Computed values

trigonal ZnCdSe₂ [P3m1]; HSE06@PBE; calculated VBM–CBM gap 1.45 eV; vs experiment: ZnCdSe2 (alloy, F-43m): band gap 2.1 eV (experimental value quoted from Adachi's 2009 compilation)
rhombohedral CdBaF₂Cl₂ [R3̄m]; HSE06@PBE; calculated VBM–CBM gap 5.35 eV
BN [P-6m2]; vdW-DF-C09; calculated VBM–CBM gap 4.11 eV; vs experiment: optical gap 6.04 eV (deep-UV cryogenic micro-photoluminescence of the exciton)
cubic potassium hexabromoselenate(IV) [Fm3̄m], -1% uniaxial strain along [110]; PBE0; calculated VBM–CBM gap 3.09 eV
MgPb2TeO6 [Fm-3m]; HSEsol; calculated VBM–CBM gap 3.92 eV
CaCd2P2 [P-3m1], on the lattice of CaCd2As2; HSE06@PBE; calculated VBM–CBM gap 1.08 eV; vs experiment: unstrained CaCd2P2 (P-3m1): band gap 1.58 eV (powder, photoluminescence)
monoclinic ZrHf₃N₄ [C2/m], +1% uniaxial strain along [001]; PBEsol; calculated VBM–CBM gap 0.00 eV
hexagonal tin(IV) oxide [P6₄22]; HSE03; calculated VBM–CBM gap 3.48 eV; vs experiment: SnO2 (phase not stated): band gap 3.6 eV (bulk, approximate)
monoclinic Cd₆S₃Se₂Te [Cm], -1.5% uniaxial strain along [001]; PBE+D4; calculated VBM–CBM gap 0.56 eV
2H-CuGaO2 [P63/mmc]; PBE; calculated VBM–CBM gap 0.97 eV; vs experiment: CuGaO2 (phase not stated): optical gap 3.6 eV (direct absorption edge, at F and L points)
Sn2GeSiO8 [C2]; PBE; calculated VBM–CBM gap 2.72 eV
CoPd2Pt [P2/m], on the lattice of CoPd2Ni; PBEsol; calculated VBM–CBM gap 0.00 eV